Cr$_2$GaKO$_8$ [C2/m], N on the O site (site 1 of 3), 1 out of 24 by PBEsol -> total spin moment per cell 1 μ_B, highest spin moment of any atom 0.508 μ_B
SnCd$_2$O$_4$ [Pbam], Br on the O site (4-fold site), 1 out of 16 by rev-vdW-DF2 (remark: doubtful: it includes the strain energy of another functional's geometry) -> energy of substitution 2.96 eV
Ni$_{16}$RhIrTa$_4$ [P$\bar{1}$] by r2SCAN -> volumetric mass density 12.34 g/cc, average distance from each atom to its closest neighbor 2.494 Å, lattice parameter a 6.732 Å, lattice constant b 6.732 Å, c-axis length 6.843 Å, average distance between Rh and its 12 nearest neighbours 2.600 Å
Pt$_3$B [P222$_1$], neutral vacancy on the Pt sublattice (site 2 of 3), 32-atom simulation cell, Pt-rich chemical potentials by PET-OMAD-S (machine-learned potential) -> defect formation enthalpy ΔH$_f$ 1.47 eV
CdAg$_2$SiS$_2$Se$_2$(110) [Fmm2], 11.3-Å-thick slab by PBEsol -> γ$_{surf}$ 0.58 J m-2
ScLu$_3$CS$_3$ [Amm2] by PET-OMAD-S (machine-learned potential) -> cell volume per atom 17.4 Å3/atom
Rh$_9$La$_2$Sr [R$\bar{3}$m], neutral vacancy on the Rh sublattice (site 3 of 3), 36-site supercell, all Δμ = 0 relative to the elemental phases by PET-OMAD-S (machine-learned potential) -> defect formation enthalpy ΔH$_f$ 1.49 eV
Sr2PtPd3Ga4 [P-4m2], Si substituting for Ga (site 1 of 3), 1 in 16 by r2SCAN+SOC -> density of electronic states g(E) within roughly 0.4 eV on either side of the Fermi level 0.479 states/eV per atom
Co$_7$Rh$_3$ [P$\bar{6}$m2] by rSCAN -> density of electronic states g(E) within roughly 0.4 eV on either side of the Fermi level 0.875 states/eV per atom, DOS spin polarization near E$_F$ -52.20 %, highest spin moment of any atom 1.963 μ_B
Sc3IrO6 [R-3], neutral Sc vacancy, 40-atom cell by HSE06 -> computed largest eigenvalue gap in the neighborhood of the Fermi level 1.746 eV, computed electronic gap between occupied and empty levels 1.240 eV, total spin moment per cell 1 μ_B, highest spin moment of any atom 0.561 μ_B
CrKO$_2$(11$\bar{2}$0) [P6$_3$/mmc], 4.6-Å-thick slab by r2SCAN+rVV10 (remark: not the ground state) -> CBM depth below vacuum 1.66 eV
SnZrHf$_2$SeS$_7$ [P1] by rev-vdW-DF2 -> cell volume per atom 23.3 Å3/atom
Sn$_4$FeMn(100) [I422], 6.5-Å-thick slab by r2SCAN -> density of electronic states g(E) within roughly 0.2 eV on either side of the Fermi level 0.523 states/eV per atom, DOS spin polarization near E$_F$ -32.98 %, highest spin moment of any atom 3.528 μ_B
Sn$_4$Cu [Ccce] by PBEsol -> cell volume per atom 23.3 Å3/atom
Nb$_2$TaCN$_2$ [P3m1], neutral vacancy on the Nb sublattice (site 1 of 4), supercell of 48 atoms by HSE06 -> density of electronic states g(E) within roughly 0.4 eV on either side of the Fermi level 0.240 states/eV per atom
IrFe$_5$(101) [P4/mmm], 8.0-Å-thick slab by PBEsol -> γ$_{surf}$ 2.94 J m-2
InSiS3, sheet by HSE06 -> computed largest eigenvalue gap in the neighborhood of the Fermi level 2.419 eV, computed electronic gap between occupied and empty levels 2.419 eV
ZnMgO$_2$(100) [P4/nmm], 7.5-Å-thick slab by HISS -> computed electronic band gap 2.89 eV [expt.: Mg0.5Zn0.5O (alloy): band gap 4.5 eV (film, metastable solid solution)]
GaTi$_3$O [Cmcm] by PBEsol -> E$_{form}$ -1.45 eV/atom
LaPdGaAl2 [Imm2], (100) surface, 8.6 Å film by r2SCAN+SOC -> density of electronic states g(E) within roughly 0.2 eV on either side of the Fermi level 0.641 states/eV per atom
GaMn$_2$Ge [I4mm] by MACE-MPA-0 (machine-learned potential) (remark: without LO-TO splitting) -> highest-frequency Γ mode without LO–TO splitting 258 cm-1
AgLi$_4$Lu [P6/mmm] by AM05 (remark: doubtful: it includes the strain energy of another functional's geometry) -> E$_{form}$ 0.05 eV/atom
Ba4Ti3O10 [Fmm2], S substituting for O (site 2 of 4), 1 in 20 by DD-RSH-CAM -> computed largest eigenvalue gap in the neighborhood of the Fermi level 4.181 eV, computed electronic gap between occupied and empty levels 4.181 eV
4H-ZnS, Hf on the Zn site (site 2 of 2), 1 out of 16 by PBE0 (remark: doubtful: the moment doesn't fit the electron count, so bands are partly filled on this k-mesh) -> computed largest eigenvalue gap in the neighborhood of the Fermi level 2.701 eV, computed electronic gap between occupied and empty levels 0.000 eV, total spin moment per cell 1.5 μ_B, highest spin moment of any atom 0.782 μ_B [expt.: undoped ZnS (4H, P63mc): band gap 3.85 eV]
Nb$_2$NiS$_6$ [C2/m] by LDA -> computed electronic band gap 0.00 eV
B11 TiAu [P4/nmm], (100) surface, 5.0 Å film by HSE06 -> density of electronic states g(E) within roughly 0.2 eV on either side of the Fermi level 0.992 states/eV per atom
Mg2ScCd [I4/mmm] by r2SCAN-L -> computed electronic band gap 0.00 eV
In$_4$PAs$_3$(010) [Pmn2$_1$], 17.1-Å-thick slab by HISS -> ionization energy 5.51 eV
BaAg2SiSe2Te2 [C2], (100) surface, 3.7 Å film by r2SCAN -> computed electronic band gap 2.10 eV
MnCsBr$_3$ [P6$_3$/mmc] by WC (remark: not the ground state) -> highest spin moment of any atom 4.470 μ_B [expt.: ordered moment 3.3 μB (for Mn, extrapolated to 0 K, by neutron scattering)]
Zn$_2$CdMg$_2$O$_5$ [C2] by r2SCAN -> lattice parameter a 10.38 Å, lattice constant b 4.666 Å, c-axis length 7.339 Å
Sn$_3$V$_2$Se$_{10}$ [C2/m], nanosheet, 1L by r2SCAN+D3(BJ) -> density of electronic states g(E) within roughly 0.2 eV on either side of the Fermi level 0.293 states/eV per atom, DOS spin polarization near E$_F$ 73.74 %, highest spin moment of any atom 1.332 μ_B